According to MACE-MPA-0 (machine-learned potential), rhombohedral ordered PbHf0.5Zr0.5O3 [R3m, no. 160] (remark: without LO-TO splitting) has a top zone-centre optical mode of 755 cm-1. According to HSE03, rhombohedral CdBe4S3Se2 [R3m, no. 160] has a theoretical energy gap of 2.9 eV. According to SevenNet-0 (machine-learned potential), tetragonal ThCo2Ge2 [P4/nmm, no. 129] has a wavenumber of the lowest-lying optical phonon at the Brillouin zone centre (negative if imaginary) of 52.51 cm-1. According to Stillinger-Weber (force field), wurtzite ZnS [P63mc] (-0.8% biaxial strain in the (0001) plane) has a volume of 20 Å^3/atom. In the lab, unstrained ZnS (P63mc) shows a volume of 19.81 Å³/atom (diffraction). According to LDA, monoclinic Ge2SiN4 [P2_1/m, no. 11] (+2% biaxial strain in the (001) plane) has a CBM effective mass of 0.34 mₑ. At the PET-OMat-S (machine-learned potential) level, MnNiP2 [P-3m1] shows an elastic modulus C44 of 118.4 GPa, a ν_H of 0.282, a polycrystalline longitudinal sound velocity of 6.549 km s⁻¹, a polycrystalline transverse sound velocity of 3.609 km s⁻¹ and a θ_D from elastic constants of 515.1 K. According to PBE, hexagonal Hf6BSn2 [P-62m, no. 189] has a volume of 20 Å^3/atom. According to PBEsol, cubic La2O3 [Ia-3] has a theoretical energy gap of 3.4 eV. Experimentally, La2O3 (C-form, Ia-3) has an optical gap of 5.6 eV (film, onset of strong absorption, UV absorption edge). At the PET-OMat-S (machine-learned potential) level, orthorhombic ordered SnS0.5Se0.5 [Pmm2, no. 25] (-0.5% uniaxial strain along [010]) shows a volume of 27 Å^3/atom. According to LDA, tetragonal HfNbC2 [P4/mmm, no. 123] has a theoretical energy gap of 0.0 eV. At the PBEsol level, orthorhombic SnReO5 [Amm2, no. 38] shows a theoretical energy gap of 0.0 eV. At the PET-OMat-S (machine-learned potential) level, cubic CuIn2 [Fm-3m, no. 225] (on the lattice of AuIn2) shows a wavenumber of the lowest-lying optical phonon at the Brillouin zone centre (negative if imaginary) of 83.96 cm-1. According to r²SCAN, orthorhombic W2IrPt [Pmm2, no. 25] (+2% uniaxial strain along [010]) has a lattice parameter a of 2.749 Å, a lattice parameter b of 4.560 Å, a c-axis lattice parameter of 4.869 Å, a ρ of 20.54 g/cm³, a ⟨d_NN⟩ of 2.749 Å and a minimum first-shell coordination distance d_min of Ir of 2.749 Å. According to HSE06@PBE, CuAu-ordered Al0.5Ga0.5N (+1% biaxial strain in the (001) plane) has a theoretical E_g^dir of 4.124 eV. According to AM05, Sr2TiSnO6 [P4/mmm] has a volume of 13 Å^3/atom. According to r²SCAN, tetragonal Ag2In2NF [P4mm, no. 99] (at 10 GPa) has a D(E) averaged from about 0.2 eV below to about 0.2 eV above E_F of 0.125 states/eV per atom. According to GFN1-xTB (tight binding), monoclinic ZrSi2N4 [Pm, no. 6] (on the lattice of GeSi2N4) has a theoretical energy gap of 0.9 eV. At the HSE06 level, orthorhombic Pb2SnTiO6 [Pmm2, no. 25] shows a theoretical energy gap of 3.4 eV. According to PBEsol, Al3PAs2 [Imm2] (at 6 GPa) has a wavenumber of the lowest-lying optical phonon at the Brillouin zone centre (negative if imaginary) of 81.39 cm-1. At the PBE level, rhombohedral ordered Hg0.5Zn0.5Te [R3m, no. 160] shows a lattice parameter a of 4.534 Å, a c-axis lattice parameter of 22.27 Å, a ρ of 6.549 g/cm³ and a ⟨d_NN⟩ of 2.730 Å. At the PBEsol level, trigonal GeSi2 [P-3m1, no. 164] (-2.4% uniaxial strain along [1-100]) shows a wavenumber of the lowest-lying optical phonon at the Brillouin zone centre (negative if imaginary) of 70.01 cm-1. At the PBEsol level, hexagonal Sc2CuGeN4 [P-6m2, no. 187] shows a theoretical energy gap of 0.0 eV. According to PBE, cubic Hf3SnO8 [P-43m, no. 215] has a theoretical E_g^dir of 4.057 eV. At the LDA level, hcp Zn [P63/mmc] (+1% uniaxial strain along [0001]) shows a D(E) averaged from about 0.2 eV below to about 0.2 eV above E_F of 0.194 states/eV per atom and a mean carrier speed at the Fermi energy of 14.61 10⁵ m/s. At the MACE-MPA-0 (machine-learned potential) level, orthorhombic YNbO4 [Pmc2_1, no. 26] shows a Hill-averaged shear modulus G_H of 53.15 GPa, an isotropic Young's modulus in the Voigt–Reuss–Hill (VRH) scheme of 138.9 GPa, a ν_H of 0.307, a polycrystalline longitudinal sound velocity of 5.995 km s⁻¹, a polycrystalline transverse sound velocity of 3.163 km s⁻¹ and a θ_D from elastic constants of 450.0 K. According to SevenNet-0+D3(BJ) (machine-learned potential), rhombohedral ordered Ga0.8Al0.2N [R3m, no. 160] (remark: without LO-TO splitting) has a top zone-centre optical mode of 739 cm-1. According to r²SCAN, Nb2W2Mo [Cm] (+1.5% biaxial strain in the (001) plane) has a D(E) averaged from about 0.2 eV below to about 0.2 eV above E_F of 0.498 states/eV per atom, an E(ε) − E(0) of 7.711 meV atom⁻¹ and a mean in-plane stress (negative in compression) of 5.178 GPa. According to r²SCAN, tetragonal Sr2HfSnO6 [P4/mmm, no. 123] has a CBM effective mass of 0.33 mₑ. According to PBEsol, CdIn2Se4 [Aem2] has a ρ of 5.563 g/cm³, a ⟨d_NN⟩ of 2.588 Å, a lattice parameter a of 8.260 Å, a lattice parameter b of 8.239 Å, a c-axis lattice parameter of 11.54 Å and an average distance from the Cd site to its 4 nearest neighbors of 2.642 Å. As measured, CdIn2Se4 (P-42m) has a density of 5.54 g/cm³ (direct experimental density, not x-ray). At the bond-order (force field) level, Cd4SeTe3 [P3m1] (+2% biaxial strain in the (0001) plane, other dimensions held) shows a wavenumber of the lowest-lying optical phonon at the Brillouin zone centre (negative if imaginary) of 34.43 cm-1. At the PBE level, tetragonal Mn2As [P4/nmm, no. 129] (spins ferromagnetic) shows a D(E) averaged from about 0.2 eV below to about 0.2 eV above E_F of 0.557 states/eV per atom, a spin polarisation of the electronic states near the Fermi level of -34.48 % and a maximum spin magnetic moment on a single atom of 2.830 μ_B. When Mn2As (Cu2Sb (C38) type, P4/nmm) is measured, the ordered moment is 3.5 μB (for Mn, 298 K, B site, neutron diffraction). According to PBE+U, KFeAsO4 [P212121] has a lattice parameter a of 5.264 Å, a lattice parameter b of 8.583 Å and a c-axis lattice parameter of 10.36 Å.